First-principles data

rev-vdW-DF2 gives a (11-20)-oriented surface of Hf2TiCN2 [P3m1] (thickness t = 9.5 Å) a work function of 3.54 eV.
DFT (PBE) gives Tl9SbAs2S9 [P3m1] an electron effective mass of 0.52 m_0.
DFT (PBE) gives the (100) surface of CoPtGe2 [Pmn21] (3.6 Å film) a work function of 4.67 eV.
PBE+D3(BJ) predicts that a C-for-Ga substitution in In3GaSe3S [P3m1] (1-in-4 replacement) (remark: doubtful: the moment doesn't fit the electron count, so bands are partly filled on this k-mesh) has a calculated electronic gap between occupied and empty levels of 0.000 eV.
DFT (PBE) gives a (110)-oriented surface of RuFe [Pm-3m] (thickness t = 4.2 Å) an average distance from each atom to its closest neighbor of 2.526 Å, a film thickness t from the outermost nuclear positions of 2.454 Å and a shortest interatomic contact of 2.526 Å.
DFT (PBEsol) predicts that a (11-20)-oriented surface of Hg2SeTe [R3m] (thickness t = 9.0 Å) has a calculated electronic band gap of 0.56 eV.
HSE06@PBE gives Sr2Ca2SiGe [Pmn2_1] a calculated electronic band gap of 0.85 eV.
r2SCAN meta-GGA gives the (110) surface of Lu2Si2O7 [C2/m] (15.9 Å film) an ionization potential of 6.93 eV.
HSE06@PBE gives a neutral O vacancy (site 1 of 2) in In2GaAlO6 [R3] (periodic cell with 40 atoms) a calculated largest energy gap near the Fermi level of 2.115 eV and a calculated electronic gap between occupied and empty levels of 2.115 eV.
r2SCAN meta-GGA predicts that a (10-10)-oriented surface of VMoN2 [P-3m1] (thickness t = 4.8 Å) has a near-Fermi-level density of states (DOS, window half-width ≈ 0.2 eV) of 0.500 states/eV per atom.
PBE+D3(BJ) predicts that a 2D sheet of BiGaTa2Se8 [P2] (2-layer) has an ionization potential of 5.39 eV.
PBE+D3(BJ) gives Pt2SSe2Te [P3m1] an elastic modulus C44 of 48.03 GPa and a Voigt-Reuss-Hill Poisson ratio ν_VRH of 0.248.
DFT (PBEsol) gives GeSn2N4 [P2_1/m] (remark: doubtful) a hole effective mass (harmonic mean over directions) of 4.368 m_0.
HSE06@PBE gives a 2D sheet of Ga3Te2Se [Cm] (1 layer thick) (remark: doubtful) an electron affinity (EA) of 3.46 eV.
DFT-LDA predicts that a Se-for-N substitution in Ti2HfCN2 [I4/mmm] (1-in-10 replacement) has a near-Fermi-level density of states (DOS, window half-width ≈ 0.4 eV) of 0.317 states/eV per atom.
DFT (PBE) predicts that a (100)-oriented surface of InGa4 [P4/nbm] (thickness t = 5.7 Å) has a near-Fermi-level density of states (DOS, window half-width ≈ 0.2 eV) of 0.419 states/eV per atom.
PET-OMat-S (machine-learned potential) gives Bi2Sb2Se3Te3 [Cm] (remark: without LO-TO splitting) a highest optical phonon frequency at Γ of 173 cm^-1.
vdW-DF-cx predicts that a sheet of ZrTe5 [Cmcm] (1 layer) has a work function of 4.51 eV.
r2SCAN meta-GGA predicts that a (110)-oriented surface of clausthalite (lead(II) selenide) (thickness t = 13.2 Å) has an average distance from each atom to its closest neighbor of 2.883 Å, a film thickness t from the outermost nuclear positions of 10.91 Å and a shortest interatomic contact of 2.865 Å.
HSE06 hybrid DFT gives a (010)-oriented surface of magnesium silicon diphosphide (MgSiP2) [Pna2_1] (thickness t = 8.1 Å) a calculated electronic band gap of 2.32 eV. In the lab, bulk MgSiP2 (I-42d) shows a band gap of 2.2 eV.
SevenNet-0+D3(BJ) (machine-learned potential) gives Ba6PbSnO2 [P4/mmm] an enthalpy of formation of -1.52 eV per atom.
PET-OMat-S (machine-learned potential) predicts that a (100)-oriented surface of zirconium orthogermanate (ZrGeO4) [I-4m2] (thickness t = 7.7 Å) has a surface energy of 0.75 J/m^2.
DFT (PBE) gives a C-for-N substitution (next to 2 Hf and 4 Ti) in HfTiN2 [P4/mmm] (1-in-16 replacement) (remark: doubtful: it includes the strain energy of another functional's geometry) a substitutional energy of 1.37 eV.
DFT-LDA predicts that a neutral N vacancy (site 1 of 6) in In2GaN3 [P3m1] (periodic cell with 36 atoms) has a mean outward NN displacement Δr around the defect of -0.101 Å and a maximum host-atom displacement of 0.141 Å.
SevenNet-l3i5+D3(BJ) (machine-learned potential) gives a 2D sheet of BiSbSe3 [R3m] (1 layer thick) an enthalpy of formation of -0.27 eV per atom.
PET-OMAD-S (machine-learned potential) gives Ti3Ta3Ru4Cu2 [P-3m1] a bulk elastic modulus of 204 GPa.
DFT-LDA predicts that Sb substituting for Ti in TiMoS3Te [P3m1] (1 in 4) (remark: doubtful: it includes the strain energy of another functional's geometry) has a substitutional energy of 4.02 eV.
DFT (PBEsol) gives a B-for-N substitution (next to 1 Hf and 5 Ti) in TiHfCN [P4mm] (1-in-8 replacement) a near-Fermi-level density of states (DOS, window half-width ≈ 0.4 eV) of 0.239 states/eV per atom.
r2SCAN meta-GGA predicts that a 2D sheet of 2H-tungsten telluride (2-layer) has an ionization potential of 4.75 eV.
rSCAN gives the (110) surface of LiBO2 [I-42d] (6.0 Å film) an electron affinity (EA) of 0.75 eV.
DFT (PBE) predicts that a (11-20)-oriented film of nickel monoaluminide (NiAl) (roughly 8 Å in thickness, a {110} face of the cubic parent, outermost aluminum substituted with gallium) has a work function of 4.42 eV.
DFT (PBE) gives a neutral Hf vacancy in HfTi3N4 [Pmmm] (periodic cell with 32 atoms) a near-Fermi-level density of states (DOS, window half-width ≈ 0.4 eV) of 0.387 states/eV per atom.